Calculated properties

InGa₃Sb₃As (Pmm2) was studied in DFT (PBEsol), where its volume per atom equals 28 Å3/atom.

SrLi₂GeS₂Se₂ (C2) was studied in r2SCAN meta-GGA, where its volume per atom equals 23 Å3/atom.

Within mBEEF, HfPt₂Ga (P6₃/mmc) is found to have a volume per atom of 16 Å3/atom.

Within PET-OMat-S (machine-learned potential), YIrSi3 (I4mm) is found to have a volume per atom of 17 Å3/atom.

Within HSE06 hybrid DFT, Na₂ScSbS₄ (P2/m) is found to have a volume per atom of 21 Å3/atom.

Within PET-OMAD-S (machine-learned potential), A15 Ti₃Au is found to have a volume per atom of 16 Å3/atom. In the lab, it shows a volume of 16.54 Å³/atom (diffraction).

MnCu (P4/mmm) was studied in OFR2, where its volume per atom equals 12 Å3/atom.

Zn₂SnSiN₄ (I-4) (+2% biaxial strain in the (001) plane) was studied in DFT (PBEsol), where its volume per atom equals 12 Å3/atom.

Within DFT (PBEsol), wurtzite GaN (P63mc) (+1.2% uniaxial strain along [1-100]) is found to have a volume per atom of 11 Å3/atom. Experiment gives unstrained GaN (P63mc) a volume of 11.52 Å³/atom (diffraction).

LaAg₄Si₂ (I4/mmm) was studied in PET-OMat-S (machine-learned potential), where its volume per atom equals 19 Å3/atom.

Within DFT (PBEsol), Ag2TeI4 (I4/m) (+0.8% biaxial strain in the (100) plane) is found to have a volume per atom of 35 Å3/atom.

Within DFT-LDA, titanium monoselenide (TiSe) (P-6m2) is found to have a volume per atom of 16 Å3/atom. Experiment gives TiSe (P63/mmc) a volume of 17.06 Å³/atom (diffraction).